Computed values

HSE06 run on MoBiO4 in Pnc2, (010) face, 8.1 Å thick finished: maximum spin magnetic moment on a single atom = 2.445 μB
LDA run on Ba3VO6 in Cmc21, point defect Cs_Ba (7-fold site), 16.7% Cs doping finished: maximum spin magnetic moment on a single atom = 0.695 μB
LDA run on Cs4IrS4 in C2/m (remark: not the ground state; doubtful: the smearing may have much effect on the result) finished: maximum spin magnetic moment on a single atom = 0.946 μB
r2SCAN run on Cs2InCrBr6 in Fm-3m, neutral point defect O_i, supercell size: 30 atoms (remark: not the ground state; doubtful: two programs disagree under PBEsol) finished: maximum spin magnetic moment on a single atom = 3.648 μB
r²SCAN+D3(BJ) run on Cu3Nb2O8 in P-1 (remark: not the ground state) finished: maximum spin magnetic moment on a single atom = 0.681 μB [observed: ordered moment = 0.89 μB (for Cu, the larger of two copper sites' moments, at 1.6 K, by neutron diffraction, on a powder)]
LDA run on Co2TlSe2 in I4/mmm, (101) face, 3.6 Å thick (remark: doubtful) finished: maximum spin magnetic moment on a single atom = 0.001 μB
PBEsol run on EuH2 in Pnma, (010) face, 7.3 Å thick finished: maximum spin magnetic moment on a single atom = 6.650 μB
TASK run on Cs2TlTiCl6 in R-3 finished: maximum spin magnetic moment on a single atom = 0.992 μB
r2SCAN run on VInSbF6 in P3 finished: maximum spin magnetic moment on a single atom = 2.360 μB
HSE06 run on SrNiF4, (010)-oriented film, roughly 7 angstroms thick, using the ordered phase's crystallographic axes, outermost fluorine atoms replaced by chlorine finished: maximum spin magnetic moment on a single atom = 1.759 μB
optB88-vdW run on ScVO3 in Pnma finished: maximum spin magnetic moment on a single atom = 1.762 μB
r²SCAN+rVV10 run on Mg2IrInO6 in R3 (remark: not the ground state) finished: maximum spin magnetic moment on a single atom = 1.180 μB
r2SCAN run on Cs4FeO3 in P-1, point defect Al_Fe, on 1 of 4 sublattice sites finished: maximum spin magnetic moment on a single atom = 3.280 μB
r2SCAN run on Cs2SrMnBr6 in P-3m1 finished: maximum spin magnetic moment on a single atom = 4.620 μB
HISS run on MgHg2MnTe4 in P-4m2 finished: maximum spin magnetic moment on a single atom = 4.704 μB
SCAN+rVV10 run on Mn2HfWO8 in Cmmm (remark: not the ground state) finished: maximum spin magnetic moment on a single atom = 3.666 μB
HSE06 run on NiAlS2 in I-42d, (110) face, 3.7 Å thick finished: maximum spin magnetic moment on a single atom = 0.904 μB
r2SCAN run on normal spinel MgAl2O4, point defect Mo_Al, on 1 of 16 sublattice sites (remark: doubtful: two programs disagree under PBEsol) finished: maximum spin magnetic moment on a single atom = 1.917 μB
PBEsol run on K2Mn3S4 in P2/c (remark: not the ground state) finished: maximum spin magnetic moment on a single atom = 4.214 μB
HSE12 run on corundum V2O3 in R-3c finished: maximum spin magnetic moment on a single atom = 1.647 μB [observed: ordered moment = 1.2 μB (for V)]
HLE17 run on GdMnSb2O8 in P2 finished: maximum spin magnetic moment on a single atom = 6.659 μB
r²SCAN+rVV10 run on Ag2CrGaF8 in Cmmm, (010) face, 11.4 Å thick finished: maximum spin magnetic moment on a single atom = 2.536 μB
PBEsol+SOC run on RuAgF6 in R-3 finished: maximum spin magnetic moment on a single atom = 1.961 μB, largest absolute orbital contribution to an atom's magnetic moment = 0.028 μB
mBEEF run on HfCrFeAl in F-43m, (110) surface, 4.3 Å film finished: maximum spin magnetic moment on a single atom = 3.208 μB